## magnesium tin nitride (MgSnN2) [P3m1], under biaxial strain of -3% in the (0001) plane
WC results
lowest Γ-point phonon frequency excluding acoustic modes (imaginary reported as negative): 113.8 1/cm

## niobium gallium carbide MAX phase [P63/mmc]
PBE results
E_f: -0.61 eV atom⁻¹

## AgCd2FeO4 [P2/m]
PBEsol results
average volume per atom: 12.4 Å³ per atom

## Li2TaNbO6 [P4/m]
r2SCAN results
calculated VBM–CBM gap: 2.48 eV

## SnAuTeSe [R3m]
PBE results
remark: without LO-TO splitting
highest-frequency Γ mode without LO–TO splitting: 133 1/cm

## Fe2ZnSe4 [Fd-3m], non-spin-polarized
PBEsol results
remark: doubtful
electronic DOS in a window of about ±0.4 eV centered on the Fermi energy: 1.042 states/eV per atom

## α-quartz SiO2 [P3221], +2% uniaxial strain along [1-100]
HSE06 results
calculated smallest direct gap: 7.747 eV
experimental value: unstrained SiO2 (P42/mnm): optical gap = 8.75 eV (single crystal, 290 K, optical absorption threshold)

## GaSb2P2As [P3m1]
PET-OMAD-S (machine-learned potential) results
remark: doubtful: it relaxed to a cell whose proportions differ from the given one's by over 8%
average volume per atom: 28.3 Å³ per atom

## Al4PAs2Sb [Pm]
PET-MAD-S 1.6 (machine-learned potential) results
lowest Γ-point phonon frequency excluding acoustic modes (imaginary reported as negative): 58.43 1/cm

## Ti2PbCaO6 [P4mm]
HSE06 results
calculated VBM–CBM gap: 3.05 eV

## InRu6La2Si3 [Pmm2], +1.5% uniaxial strain parallel to [001]
PBEsol results
average volume per atom: 17.4 Å³ per atom

## zinc telluride (ZnTe) [P63mc], under biaxial strain of +1% in the (0001) plane
Stillinger-Weber (force field) results
E_strained − E_unstrained: 1.532 meV/atom
mean biaxial stress (tension positive): 0.874 GPa